First-principles data

According to PET-OMat-S (machine-learned potential), Cu2InBi2 [P21/m] has an atomic volume of 23.4 A^3/atom.
According to PBEsol, orthorhombic CoYSm [Immm] (+0.5% biaxial strain in the (100) plane) (remark: doubtful) has an atomic volume of 24.6 A^3/atom.
According to HSE06, tetragonal CdBa4O5 [I4/m] has an atomic volume of 19.4 A^3/atom.
According to MACE-MPA-0 (machine-learned potential), Li4FeN2 [Immm] has an atomic volume of 12.4 A^3/atom.
At the HSE06 level, orthorhombic MoBiN3 [Ama2] shows an atomic volume of 15.4 A^3/atom.
At the LDA level, tetragonal UGeS [I4/mmm] shows an atomic volume of 18.2 A^3/atom. Experiment gives UGeS (P4/nmm) a volume of 20.11 Å³/atom (diffraction).
At the r2SCAN level, palladium shows an atomic volume of 15.1 A^3/atom. Measurements on it find a volume of 14.71 Å³/atom (diffraction).
According to GFN1-xTB (tight binding), rhombohedral Ga4AlNP4 [R3m] has an atomic volume of 20.5 A^3/atom.
At the LDA level, orthorhombic gallium(II) sulfide [Pnnm] shows an atomic volume of 19.0 A^3/atom. As measured, GaS (P63/mmc) has a volume of 21.57 Å³/atom (diffraction).
According to LDA, tetragonal MgCs2Br2Cl2 [I4/mmm] has an atomic volume of 30.2 A^3/atom.
According to HSE06, tetragonal W5AlTa4 [P4/mmm] (+2.4% biaxial strain in the (100) plane) has an atomic volume of 16.9 A^3/atom.
At the PBEsol level, trigonal LuY3La2O9 [P3m1] (+1.6% biaxial strain in the (10-10) plane) shows an atomic volume of 14.2 A^3/atom.
According to MEAM (force field), monoclinic Ni2Mn [C2/m] (+2.25% uniaxial strain along [010]) has an atomic volume of 11.5 A^3/atom.
According to HSE06+D3, monoclinic InSeS [C2/m] has an atomic volume of 23.2 A^3/atom.
According to PBEsol, cubic Fe13Ge3 [Pm-3m] (-0.75% biaxial strain in the (001) plane) has an atomic volume of 11.1 A^3/atom.
At the BEEF-vdW level, tetragonal MgSr2BN3 [P4/mmm] shows an atomic volume of 16.4 A^3/atom.
According to PBEsol, NiAgIn4 [P4/mmm] has an atomic volume of 21.2 A^3/atom.
According to MACE-MPA-0 (machine-learned potential), HfTiNi2Ge4 [P4mm] has an atomic volume of 15.5 A^3/atom.
According to HSE06+D3, C6Br4O6Ru2 [C2/m] (at 4 GPa) has an atomic volume of 16.7 A^3/atom.
At the PET-OMat-S (machine-learned potential) level, rhombohedral ordered In0.6Al0.4P [R3m] shows an atomic volume of 24.1 A^3/atom.
According to AM05, tetragonal Al3Ru2 [I4/mmm] has an atomic volume of 13.4 A^3/atom.
According to r2SCAN, cubic sodium niobium oxide [Pm-3m] has an atomic volume of 12.3 A^3/atom. As measured, NaNbO3 (Pm-3m) has a volume of 12.24 Å³/atom (diffraction).
According to PET-OMAD-S (machine-learned potential), trigonal SnPb3Mg2S6 [P3m1] has an atomic volume of 22.5 A^3/atom.
At the SevenNet-l3i5 (machine-learned potential) level, tetragonal TiCa2O4 [P4122] shows an atomic volume of 13.9 A^3/atom.